Computed values

MgCdV2O6 (space group P21/m) was studied in r2SCAN, where its computed band gap equals 0.8 eV.
Y<sub>2</sub>Ta<sub>2</sub>Co<sub>15</sub> (space group R-3m, No. 166) was studied in r2SCAN, where its computed band gap equals 0.0 eV.
Within HSE06, Hf<sub>3</sub>Ni<sub>3</sub>SbAs<sub>3</sub> (space group R3c, No. 161) is found to have a computed band gap of 0.8 eV.
Li<sub>3</sub>Y<sub>3</sub>Sb<sub>4</sub> (space group I-43d, No. 220) was studied in HSE06, where its computed band gap equals 0.7 eV.
Within HSE06, Lu<sub>3</sub>BiO<sub>6</sub> (space group Cmc2<sub>1</sub>, No. 36) is found to have a computed band gap of 2.7 eV.
BeGa<sub>3</sub>SbTe<sub>4</sub> (space group P1, No. 1) was studied in HSE06, where its computed band gap equals 1.8 eV.
Rb<sub>3</sub>Sb<sub>7</sub> (space group R-3, No. 148) was studied in HSE06, where its computed band gap equals 1.2 eV.
Within PBE, CaBe<sub>2</sub>Ge<sub>2</sub> (space group P4/nmm, No. 129) is found to have a computed band gap of 0.0 eV.
K3CuMn2Te4 (space group Cm) was studied in r2SCAN, where its computed band gap equals 1.7 eV.
Within r2SCAN, Ti<sub>5</sub>W<sub>3</sub>B<sub>4</sub>N<sub>4</sub> (space group Amm2, No. 38) is found to have a computed band gap of 0.0 eV.
BiTh<sub>2</sub>ON (space group Cccm, No. 66) was studied in r²SCANh, where its computed band gap equals 1.1 eV.
Within r²SCAN+U, FeCrO<sub>2</sub> (space group R-3m, No. 166) is found to have a computed band gap of 0.0 eV.
Within HSE06, La<sub>3</sub>GaI<sub>4</sub> (space group Immm, No. 71) is found to have a computed band gap of 0.0 eV.
Within HSE06, BiCuOTe (space group P4/nmm, No. 129) is found to have a computed band gap of 0.5 eV. As measured, it has a band gap of 0.4 eV (optical measurement).
Within r²SCAN+U, Zn2VO(PO4)2 (space group I4cm) is found to have a computed band gap of 3.0 eV.
Within r2SCAN, Ta<sub>6</sub>Ni<sub>7</sub>Ir<sub>2</sub>Pt<sub>5</sub> (space group C2/m, No. 12) is found to have a computed band gap of 0.0 eV.